We ran PET-MAD-S 1.6 (machine-learned potential) on W2Se3Te [P-3m1] (remark: doubtful: it includes the strain energy of another functional's geometry) and found that its energy relative to the P3m1 order with 6% unlike pairs is 1.858 meV/atom. We ran HSE03 on TaVO₄ [Cmmm, #65] and found that its magnetic moment is 0.3 μB/atom. When WMo7 [P2/m] (+2.4% shear strain between [001] and [010]) is calculated with PBEsol, the mean distance to the nearest neighbour is 2.683 Å, the shortest distance from Mo to its first shell of neighbours is 2.679 Å and the longest distance from Mo to its first shell of neighbours is 2.742 Å. In the lab, LaScO3 (Pnma) shows a refractive index of 2.15 (film, ellipsometry at 400 nm). When lanthanum scandate [P3m1, #156] (under 6 GPa pressure) is calculated with PBEsol, the lowest optical phonon at the zone centre (negative if imaginary) is 146.2 cm⁻¹, the mean electronic relative permittivity is 5.161, the long-wavelength refractive index (mean over directions) is 2.272 and the birefringence (extraordinary less ordinary index) is -0.053. We ran PBE on LaLuO3 [P3m1] (remark: without LO-TO splitting) and found that its highest zone-center phonon is 512 cm-1. We ran r2SCAN on Zr₂SnCaO₆ [P4/mmm, #123] (lattice parameters set to PbSnZr₂O₆ values) and found that its calculated band gap is 3.1 eV. When Ni₂FeO₄ [Fd3̄m, #227] (-0.75% (001) biaxial strain) is calculated with PBEsol (remark: doubtful), the density of states within about 0.4 eV of the Fermi level is 0.752 states/eV per atom, the energy relative to the unstrained cell is 0.427 meV/atom and the mean in-plane stress, positive in tension is -0.950 GPa. When tin carbide [P6₃mc, #186] (initially P63mc) is calculated with PBE, the formation energy is 0.8 eV/atom. We ran PET-OMat-S (machine-learned potential) on TiZrGe₂Si₂ [F222, #22] (-1.5% (001) biaxial strain) and found that its energy relative to the unstrained cell is 5.668 meV/atom and its mean in-plane stress, positive in tension is -3.765 GPa. When cadmium sulphide [P6₃mc, #186] (lattice parameters set to CdSe values) is calculated with PBE, the lowest optical phonon at the zone centre (negative if imaginary) is 45.80 cm⁻¹. When Li8SnO6 [R-3] (-1% biaxial strain in the (10-10) plane) is calculated with PBEsol, the electron effective mass is 0.61 m_e. When Cu₂NF [P4̄m2, #115] (under 5 GPa pressure) is calculated with MACE-MPA-0 (machine-learned potential), the volume is 11 Å³/atom. When FeNi [Pm3̄m, #221] is calculated with r2SCAN, the formation energy is 0.0 eV/atom. Experimentally, unstrained In0.5Ga0.5P (CuPt-ordered, R3m) has a band gap of 1.8 eV (298 K, spontaneously ordered sample, approximate value). When ordered In₀.₅Ga₀.₅P [R3m, #160] (lattice parameters set to InGaAs₂ values) is calculated with HSE06, the calculated band gap is 0.6 eV. When PbPtTh [P6̄2m, #189] is calculated with PBEsol, the volume is 24 Å³/atom. We ran LAK on an isolated sheet of ZnSnTe₂ (biaxial in-plane strain ε = -1.5%) and found that its electron effective mass is 0.35 m_e.